DFT results

Compound	Symmetry	System	Functional	Remark	Result	observed
As2 B4 P1 Sb1	R3m	-	GFN1-xTB (tight binding)	-	volume 13.6 Å³ per atom	-
Mg2 S3 Se1 Zn2	Pm	under uniaxial strain of +0.8% in the [010] direction	PBEsol+D3(BJ)	-	energy relative to the unstrained cell 0.261 meV/atom; uniaxial stress, positive in tension 0.505 GPa	-
Mn3 N1	P6̄m2	-	PBEsol	without LO-TO splitting	highest zone-center phonon frequency 604 cm⁻¹	-
Hf3 N6 Na2 Zr1	Cm	-	PBEsol	-	mean electronic relative permittivity 7.793; long-wavelength refractive index (mean over directions) 2.792	-
Cr1 Mo1 Ta4 Ti4	P1̄	(001) plane strained biaxially by -1.2%	r2SCAN	-	lattice constant a 5.301 Å; lattice constant b 5.305 Å; lattice constant c 6.372 Å; density 10.74 g/cm³; mean distance to the nearest neighbour 2.641 Å; shortest distance from Ti to its first shell of neighbours 2.625 Å	-
SrZnO2	R-3m	at 3 GPa	HSE06	-	change in volume -4.635 %	-
Ba1 Cu1 La1 O4	I4mm	(001) plane strained biaxially by +1%	PBEsol+DMFT	-	largest lasting moment of a d shell in the paramagnet 0.166 μB; largest instantaneous moment of a d shell 0.939 μB; mass enhancement of the quasiparticles 1.373	-
Pd1 Pt2 Si1	Fmmm	-	r2SCAN	-	density of states within about 0.4 eV of the Fermi level 0.326 states/eV per atom	-
Li1 Se2 Y1	P3̄m1	-	PET-OMat-S+D3(BJ) (machine-learned potential)	-	shear modulus (Hill average) 29.66 GPa; Young's modulus (Hill average) 72.69 GPa; elastic constant C11 99.09 GPa; elastic constant C12 29.77 GPa; elastic constant C13 14.25 GPa; elastic constant C33 85.90 GPa	-
Al2 In1 N5 Sc2	R3̄m	(0001) plane strained biaxially by -1.2%	r2SCAN	-	lowest optical phonon at the zone centre (negative if imaginary) 105.0 cm⁻¹; mean lattice thermal conductivity at 300 K 13.49 W/(m K); lattice thermal conductivity across the c axis at 300 K 16.46 W/(m K); lattice thermal conductivity along the c axis at 300 K 7.546 W/(m K); mean lattice thermal conductivity at 300 K with a single isotope of each element 13.50 W/(m K)	-
Al1 Ga1 Se1 Te3 Zn1	P1	-	r2SCAN	without LO-TO splitting	highest zone-center phonon frequency 336 cm⁻¹	-
Ag1 Au1 Ca2	Amm2	-	PBEsol	-	volume 25.0 Å³ per atom	-
Al4P3Bi	R3m	-	PBEsol	-	formation energy -0.32 eV per atom	-
Mg4 S1 Se3	Pmmm	-	PBEsol	-	lowest optical phonon at the zone centre (negative if imaginary) 79.59 cm⁻¹	-
B1 InN	-	-	GFN1-xTB (tight binding)	-	volume 14.3 Å³ per atom	InN (P63mc): volume 15.39 Å³/atom (diffraction)
Ir1 Sr2	Fm3̄m	-	rev-vdW-DF2	-	volume 31.0 Å³ per atom	-